| crystal | symmetry | case | functional | remark | result | lab value |
|---|---|---|---|---|---|---|
| GdLaRu4Si4 | Cmmm | +0.5% biaxial strain in the (010) plane | MACE-MPA-0 (machine-learned potential) | - | energy relative to the unstrained structure 0.745 meV atom⁻¹; half-trace of the in-plane stress tensor (compression negative) 1.361 GPa | - |
| CsCr2P2 | I4/mmm | - | DFT (PBEsol) | - | average volume per atom 22 Å3/atom | - |
| MgLa<sub>2</sub>O<sub>4</sub> | I4/mmm, No. 139 | +2.4% [110] uniaxial strain, lateral dimensions fixed | PBE+rVV10L | - | conduction-band effective mass 0.59 m0 | - |
| Pt<sub>3</sub>Fe | Pm-3m, No. 221 | in the Co<sub>3</sub>Fe lattice | DFT (PBE) | - | average nearest-neighbor distance 2.505 Å; Pt-site bond length averaged over the 12 nearest neighbours 2.505 Å | - |
| ordered NiSi<sub>0.25</sub>Ge<sub>0.75</sub> | Pmn2<sub>1</sub>, No. 31 | uniaxial strain ε = -1.5% along [001] | DFT (r2SCAN) | - | average volume per atom 13 Å3/atom | - |
| ordered Sb<sub>2</sub>Te<sub>1.5</sub>Se<sub>1.5</sub> | Cm, No. 8 | biaxial ε<sub>∥</sub> = -1.5%, (001) plane | DFT-LDA | - | average volume per atom 28 Å3/atom | - |
| hcp nickel | P6<sub>3</sub>/mmc, No. 194 | - | DFT (r2SCAN) | without LO-TO splitting | top zone-centre optical mode 293 1/cm | - |
| Ti<sub>2</sub>Fe<sub>4</sub>InAs | R-3m, No. 166 | - | MACE-MPA-0 (machine-learned potential) | - | average volume per atom 13 Å3/atom | - |
| RuSi<sub>2</sub> | Fm-3m, No. 225 | in the CoSi<sub>2</sub> lattice | MACE-MPA-0 (machine-learned potential) | - | elastic stiffness coefficient c<sub>11</sub> 195.6 GPa; elastic stiffness coefficient c<sub>12</sub> 285.9 GPa; elastic stiffness coefficient c<sub>44</sub> -5.87 GPa | - |
| Na<sub>2</sub>FBr | Pmmn, No. 59 | in the Ag<sub>2</sub>FBr lattice | DFT (PBE) | - | calculated minimum direct band gap 3.760 eV | - |
| MnFeCo | I4mm, No. 107 | -3% [110] uniaxial strain, lateral dimensions fixed | vdW-DF-cx | doubtful | net magnetic moment μ 0.3 Bohr magnetons per atom | - |
| 1T-platinum disulphide | P-3m1, No. 164 | - | r2SCAN+rVV10 | - | average volume per atom 19 Å3/atom | volume 18.26 Å³/atom (diffraction) |
| Bi<sub>2</sub>FeAlO<sub>6</sub> | R3, No. 146 | biaxial ε<sub>∥</sub> = +0.8%, (11-20) plane | revTPSS | - | calculated VBM–CBM gap 1.2 eV | - |
| Pb<sub>2</sub>SnTiO<sub>6</sub> | Pmm2, No. 25 | - | hybrid DFT (HSE06) | - | calculated VBM–CBM gap 3.1 eV | - |
| dicesium tin hexaiodide double perovskite | - | uniaxial strain ε = -1% along [111] | PET-OMat-S (machine-learned potential) | - | average volume per atom 49 Å3/atom | unstrained Cs2SnI6 (Fm-3m): volume 43.67 Å³/atom (293 K, diffraction) |
| Mg<sub>2</sub>ScTaO<sub>6</sub> | Pmm2, No. 25 | - | MACE-MPA-0 (machine-learned potential) | - | average volume per atom 14 Å3/atom | - |
| TiMoSi<sub>2</sub> | P2<sub>1</sub>/m, No. 11 | uniaxial strain ε = -1.2% along [001] | DFT (PBEsol) | - | average volume per atom 14 Å3/atom | - |
| InGaAlN<sub>3</sub> | Cmc2<sub>1</sub>, No. 36 | biaxial ε<sub>∥</sub> = +1%, (010) plane | DFT (PBEsol) | doubtful | directionally averaged hole effective mass (harmonic mean) 0.490 m0 | - |
| Cd3S3O10 | P21 | - | MACE-MPA-0+D3(BJ) (machine-learned potential) | - | bulk modulus B 52 GPa | - |
| Na<sub>4</sub>SiCS<sub>6</sub> | C2, No. 5 | - | optB88-vdW | doubtful | directionally averaged hole effective mass (harmonic mean) 1.627 m0 | - |
| cinnabar-type cadmium(II) telluride | - | - | PBE0 | - | calculated VBM–CBM gap 1.4 eV | CdTe (cubic, F-43m): band gap 1.45 eV |
| ordered W<sub>0.75</sub>Mo<sub>0.25</sub>O<sub>3</sub> | Cm, No. 8 | pressure: 2.5 GPa | DFT (r2SCAN) | - | a 10.68 Å; lattice parameter b 10.69 Å; c-axis length 3.876 Å; ρ 6.297 g/cc; average nearest-neighbor distance 1.786 Å; minimum first-shell distance around O 1.727 Å | - |
| LiCuZr4Sb6 | I-42m | -2% uniaxial strain along [110] | vdW-DF-cx | - | calculated VBM–CBM gap 0.0 eV | - |
| AuLaH<sub>4</sub> | Cmmm, No. 65 | pressure: 4.5 GPa | PBE+D3(BJ) | - | average DOS within approximately ±0.2 eV of the Fermi level 0.090 states/eV per atom | - |
| ThIrPb | P-62m | - | AM05 | doubtful: it includes the strain energy of another functional's geometry | heat of formation -0.6 eV/atom | - |
| WSi<sub>3</sub>C<sub>4</sub> | P3m1, No. 156 | biaxial ε<sub>∥</sub> = +1.5%, (0001) plane | DFT (r2SCAN) | - | average volume per atom 11 Å3/atom | - |
| Sr2FeNbO6 | P4/mmm | +3% biaxial strain in the (110) plane | DFT (PBEsol) | - | net magnetic moment μ 0.4 Bohr magnetons per atom | - |
| ScY | R-3m, No. 166 | - | PET-OMat-S (machine-learned potential) | - | average volume per atom 28 Å3/atom | - |
| Sr<sub>2</sub>GaSbO<sub>6</sub> | P4/mmm, No. 123 | - | MACE-MPA-0 (machine-learned potential) | - | softest optical mode frequency at q = 0 (negative if unstable) 81.18 1/cm | - |
| MgZn<sub>5</sub>O<sub>6</sub> | P3m1, No. 156 | biaxial ε<sub>∥</sub> = -1%, (0001) plane | PET-OMat-S (machine-learned potential) | - | average volume per atom 12 Å3/atom | - |
| NaCl-type indium monophosphide | - | - | optB88-vdW | - | average volume per atom 22 Å3/atom | InP (F-43m): volume 25.03 Å³/atom (diffraction) |
| Hf<sub>3</sub>Nb<sub>2</sub>C<sub>5</sub> | R-3m, No. 166 | - | DFT (PBE) | - | calculated VBM–CBM gap 0.0 eV | - |